Pt2SnS6 in P-3m1 was studied in PBE+D3(BJ), where its atomic volume equals 19.2 Å³/atom.
MnMgO3 ilmenite was studied in GGA-PBEsol, where its atomic volume equals 9.6 Å³/atom.
Ga4N3As in R3m was studied in GFN1-xTB (tight binding), where its atomic volume equals 15.6 Å³/atom.
Within GGA-PBE, CsSn2Cl5 in I4/mcm is found to have an atomic volume of 32.9 Å³/atom. Measurements on it find a volume of 30.91 Å³/atom (diffraction).
Within MACE-MPA-0 (machine-learned potential), cesium silver indium chloride double perovskite in Fm-3m is found to have an atomic volume of 30.6 Å³/atom. Experimentally, it has a volume of 28.68 Å³/atom (213 K, diffraction).
Within GGA-PBEsol, Zn2Ni7CoLa2 in P-6m2 (+1% biaxial strain in the (0001) plane) is found to have an atomic volume of 14.4 Å³/atom.
Within r²SCAN, ordered Sn0.75Si0.25O2 in R-3 is found to have an atomic volume of 10.1 Å³/atom.
ordered Ta0.5Nb0.5C in R-3m (-1% biaxial strain in the (0001) plane) was studied in PET-OMat-S (machine-learned potential), where its atomic volume equals 11.2 Å³/atom.
SiO2 in P6222 (+1.5% uniaxial strain along [1-100]) was studied in r²SCAN, where its atomic volume equals 13.7 Å³/atom. Measurements on unstrained SiO2 (P6222) find a volume of 13.23 Å³/atom (diffraction).
Fe3SeTe2 in P4mm (+1.5% uniaxial strain along [100]) was studied in PBE+D3(BJ), where its atomic volume equals 19.4 Å³/atom.
Within CHGNet 0.3.0 (machine-learned potential), 4H-strontium manganite in P6_3/mmc (-3% biaxial strain in the (0001) plane) (remark: not the ground state) is found to have an atomic volume of 11.8 Å³/atom. When unstrained SrMnO3 (P63/mmc) is measured, the volume is 11.64 Å³/atom (diffraction).
Within GGA-PBEsol, VYAs2 in P4/mmm (+1.5% biaxial strain in the (001) plane) is found to have an atomic volume of 20.8 Å³/atom.